Computed values

LiCu2O2 (Pnma) was studied in r²SCAN, where its energy of formation equals -1.10 eV per atom. In the lab, LiCu2O2 (Pnma) shows a formation enthalpy of -555.8 kJ/mol (powder, 298 K, HCl solution calorimetry at room temperature).
Within GGA-PBE, VF3 (#167) is found to have a density of 3.30 g/cm³, an energy above competing phases of -129 meV/atom, a cohesive energy of 5.09 eV/atom and a states at Fermi level of 0.76 per eV per atom. As measured, VF3 (R-3c) has a density of 3.363 g/cm³ (hexagonal) and a cohesive energy of 5.09 eV per atom (heats of formation).
AlSbOF6 (C2/m) was studied in r²SCAN, where its net moment equals 0.00 μB per atom.
Within r2SCAN+rVV10, NaBa2InS4 (Ama2) is found to have a density of 4.33 g/cm³, an energy above competing phases of 54 meV/atom and a cohesive energy of 4.30 eV/atom.
MgCr2Be3 (P63/mmc) was studied in r²SCAN, where its largest atomic moment equals 3.25 μB, its magnetisation equals 0.00 T, its size of the spin polarisation at Fermi level equals 0.0 % and its lead of parallel spins over the best other order equals -893.9 meV per magnetic atom.
Cs2HfCl6 (P-3m1) was studied in HSEsol, where its net moment equals 0.00 μB per atom.
NbBr2Cl2 (#8) was studied in HSE, where its calculated least direct gap equals 1.93 eV.
Cs2MgBrCl3 (#62) was studied in HSEsol, where its volume equals 35.0 Å³ per atom.
Within r2SCAN+U+rVV10, RbCoCl3 (P63/mmc) is found to have a net moment of 0.00 μB per atom.
Within r2SCAN+rVV10, Hg7O6Cl2 (P-1) is found to have a density of 9.57 g/cm³, an energy above competing phases of 34 meV/atom and a cohesive energy of 2.17 eV/atom.
Ga3PTe3 (#8) was studied in HSEsol, where its net moment equals 0.00 μB per atom.
Within r²SCAN, RbPbBr3 (R-3) is found to have a volume of 41.7 Å³ per atom.
CsNaCuSb (#57) was studied in HSE, where its calculated least direct gap equals 1.58 eV.
Sr2Mn3P2S2 (#129) was studied in r2SCAN+rVV10, where its net moment equals 0.00 μB per atom.
La3BN4 (#167) was studied in r2SCANh, where its volume equals 15.1 Å³ per atom.
NaPtTe2 (#166) was studied in r²SCAN, where its energy of formation equals -0.54 eV per atom.
Within GGA-PBE, Pr3Ni4Ge4 (#71) is found to have a bulk modulus of 100 GPa.
KIr2Sb2 (#139) (spin-restricted) was studied in r²SCAN, where its volume equals 25.4 Å³ per atom.
Within r²SCAN, Sm6MoTe2 (P-62m) is found to have a density of 7.97 g/cm³, an energy above competing phases of 71 meV/atom and a states at Fermi level of 0.77 per eV per atom.
Within r2SCAN+U+rVV10, MnI2 (#58) is found to have a lead of the best altermagnetic order over the best other of 8.7 meV per magnetic atom.
Within r2SCAN+rVV10, SrZrN2 (R-3m) is found to have a volume of 14.5 Å³ per atom.
LiMgNi2B2 (#180) (spin-restricted) was studied in r²SCAN, where its shear modulus equals 61 GPa and its Young's modulus equals 160 GPa.
NaScBe4P4 (#164) was studied in r²SCAN, where its volume equals 15.2 Å³ per atom.
ZnCoF6 (R-3) was studied in r2SCAN+U, where its largest atomic moment equals 0.93 μB, its magnetisation equals 0.00 T and its lead of parallel spins over the best other order equals -1 meV per magnetic atom.